Calculated properties

r²SCAN gives ilmenite-type ZnSiO3 (R-3) a K$_{0}$ of 215 GPa. In the lab, it shows a bulk modulus of 216 GPa (powder, static compression to 12 GPa).
r²SCAN gives LiPrSn (P63mc) a per-atom electron population of the occupied Pr(5d) states of 2.1, an occupied Pr 5d band center relative to the Fermi level of -1.58 eV, a per-atom electron population of the occupied Sn(5s) states of 1.4, an occupied Sn 5s band center relative to the Fermi level of -6.92 eV, a per-atom electron population of the occupied Sn(5p) states of 3.4 and an occupied Sn 5p band center relative to the Fermi level of -1.48 eV.